DFT results

TaNbP2 in Pmm2, +0.8% uniaxial strain along [010] / PET-MAD-S 1.6 (machine-learned potential) / volume: 15.9 Å³/atom
monoclinic Zn4CdMgO6 in P2/m, (001) in-plane biaxial strain of -1.6% / mBJ (remark: doubtful) / hole mass (harmonic mean over directions): 0.872 m_e
ZrTiGe2 in Pmmn / MACE-MPA-0 (machine-learned potential) / highest zone-centre vibration of the computed cell: 245.7 cm⁻¹
HfTi3Si3Ge in Pm, +3.6% biaxial strain in the (010) plane / rSCAN / volume: 16.3 Å³/atom
monoclinic Al2LuScO6 in P21/c, under 9 GPa pressure / HSE06 hybrid DFT / computed band gap: 5.00 eV
rhombohedral HgZnF3 in R-3c / SevenNet-l3i5 (machine-learned potential) / lowest optical phonon at the zone centre (negative if imaginary): -31.18 cm⁻¹
monoclinic Al2CoRu in P21, (100) in-plane biaxial strain of -1.5% / PET-OMAD-S (machine-learned potential) / energy relative to the unstrained cell: 5.775 meV/atom / mean in-plane stress, positive in tension: -4.996 GPa
orthorhombic SnTiSrBaO6 in Pmmm / DFT (PBE) / volume: 13.4 Å³/atom
γ-pentaniobium trisilicide, under 6 GPa pressure / PET-OMAD-S (machine-learned potential) / volume: 15.5 Å³/atom; vs measured: Nb5Si3 (I4/mcm) at ambient pressure: volume 15.91 Å³/atom (diffraction)
monoclinic AgW3 in P2/m, (010) in-plane biaxial strain of +2% / PET-OMAD-S (machine-learned potential) / volume: 16.2 Å³/atom
rhombohedral YAlO3 (yttrium orthoaluminate) in R32, under 8 GPa pressure / DFT (PBE) / computed band gap: 4.26 eV
tetragonal Gd2O3 (gadolinium oxide) in P-4m2 / DFT (PBEsol) / density: 7.561 g/cm³ / mean distance to the nearest neighbour: 2.286 Å / lattice constant a: 3.787 Å / lattice constant c: 5.550 Å / shortest distance from Gd to another atom: 2.242 Å; vs measured: Gd2O3 (Ia-3): density 7.61 g/cm³
orthorhombic Al4Cu2NiPt in Pmmm, (001) in-plane biaxial strain of -2% / r2SCAN meta-GGA / density of states within about 0.2 eV of the Fermi level: 0.239 states/eV per atom / energy relative to the unstrained cell: 3.301 meV/atom / mean in-plane stress, positive in tension: -1.398 GPa
trigonal AlGaNAs in P3m1, (0001) in-plane biaxial strain of +2% / SevenNet-0 (machine-learned potential) / lowest optical phonon at the zone centre (negative if imaginary): 87.39 cm⁻¹
lonsdaleite (C) in P63/mmc, at 6 GPa / LCBOP (force field) / volume: 5.6 Å³/atom; vs measured: C (P63/mmc) at ambient pressure: volume 5.56 Å³/atom (diffraction)
SnGe2Te3 in P-3m1, +4.5% uniaxial strain along [11-20], other dimensions held / DFT (PBEsol) / energy relative to the unstrained cell: 16.56 meV/atom / uniaxial stress, positive in tension: 4.100 GPa